rhodochrosite (MnCO3) (R-3c): calculated and measured properties

### Lattice constant a
| source | value | notes |
|---|---|---|
| DFT (r2SCAN) | 4.774 Å | calculated |
| vdW-DF3-opt2 | 4.77 Å | calculated |
| AM05 | 4.756 Å | calculated |
| DFT-PBEsol | 4.746 Å | calculated |
| rev-vdW-DF2 | 4.778 Å | calculated |
| B3LYP | 4.807 Å | calculated |
| revPBE | 4.848 Å | calculated |
| DFT (LDA) | 4.683 Å | calculated |
| r2SCAN+U | 4.788 Å | calculated |
| RPBE | 4.861 Å | calculated |
| revTPSS | 4.786 Å | calculated |
| PBE0 | 4.775 Å | calculated |
| DFT-PBE | 4.806 Å | calculated |
| hybrid DFT (HSE06) | 4.775 Å | calculated |
| measured | 4.777 Å | rhodochrosite, synthetic |
| measured | 4.74 Å | rhodochrosite |
| measured | 4.771 Å | calcite type |

### C13
| source | value | notes |
|---|---|---|
| r2SCAN+rVV10 | 78.2 GPa | calculated |
| rev-vdW-DF2 | 69.6 GPa | calculated |
| rVV10 | 72.5 GPa | calculated |
| AM05 | 65.3 GPa | calculated |
| hybrid DFT (HSE06) | 70 GPa | calculated |
| PBE0 | 70.7 GPa | calculated |
| DFT (r2SCAN) | 73.4 GPa | calculated |
| optB86b-vdW | 70.8 GPa | calculated |
| DFT (LDA) | 81.2 GPa | calculated |
| RPBE | 50.4 GPa | calculated |
| DFT-PBEsol | 72.5 GPa | calculated |
| optB88-vdW | 71 GPa | calculated |
| B3LYP | 66.1 GPa | calculated |
| SCAN | 77 GPa | calculated |
| measured | 76 GPa | Brillouin scattering |

### Lattice constant c
| source | value | notes |
|---|---|---|
| vdW-DF2 | 15.95 Å | calculated |
| PBE+U | 15.88 Å | calculated |
| PBE0 | 15.73 Å | calculated |
| vdW-DF3-opt2 | 15.42 Å | calculated |
| optB86b-vdW | 15.46 Å | calculated |
| r2SCAN+U | 15.63 Å | calculated |
| LAK | 15.7 Å | calculated |
| DFT (r2SCAN) | 15.51 Å | calculated |
| DFT-PBEsol | 15.38 Å | calculated |
| r2SCANh | 15.56 Å | calculated |
| DFT (LDA) | 14.97 Å | calculated |
| DFT-PBE | 15.8 Å | calculated |
| hybrid DFT (HSE06) | 15.75 Å | calculated |
| r2SCAN0 | 15.57 Å | calculated |
| measured | 15.635 Å | rhodochrosite, single crystal, X-ray diffraction |

### C33
| source | value | notes |
|---|---|---|
| revPBE | 105 GPa | calculated |
| r2SCAN+D4 | 128 GPa | calculated |
| r2SCAN0 | 132 GPa | calculated |
| DFT (r2SCAN) | 124 GPa | calculated |
| PBE+U | 109 GPa | calculated |
| DFT (LDA) | 135 GPa | calculated |
| BLYP | 109 GPa | calculated |
| DFT-PBE | 112 GPa | calculated |
| SCAN | 131 GPa | calculated |
| hybrid DFT (HSE06) | 124 GPa | calculated |
| DFT-PBEsol | 122 GPa | calculated |
| PBE0 | 124 GPa | calculated |
| B3LYP | 121 GPa | calculated |
| r2SCANh | 130 GPa | calculated |
| measured | 133 GPa | Brillouin scattering |

### Lattice thermal conductivity at 300 K
| source | value | notes |
|---|---|---|
| r2SCAN+U | 6.7 W/(m K) | calculated |
| measured | 3.85 W/(m K) | thermal conductivity, polycrystal, 97% dense, 304 K, measured on a machined disk |

### Néel temperature
| source | value | notes |
|---|---|---|
| r2SCAN+U fit to orders, Monte Carlo | 27 K | calculated |
| r2SCAN+U | 27 K | calculated |
| measured | 32.5 K | rhombohedral, weak ferromagnetism below TN |